Computed values

| Crystal | Symmetry | Functional | Result | lab value |
|---|---|---|---|---|
| FeGe(OH)6 | #1 | r2SCAN+U | incompressibility 83 GPa | FeGe(OH)6 (tetragonal stottite, P42/n): bulk modulus = 78.4 GPa (single crystal, 300 K, high-pressure single-crystal X-ray diffraction) |
| Ca4LaO(BO3)3 | #8 | PBE0 | theoretical minimum direct band gap 6.75 eV | - |
| alpha-Co2SiO4 | - | revPBE | E_f -1.39 eV/atom | formation enthalpy = -1406.7 kJ/mol, or -2.0828 eV/atom (olivine, 298.15 K) |
| PrAs | #225 | r2SCANh | E_f -1.84 eV/atom | formation enthalpy = -73.4 kcal/mol (NaCl structure) |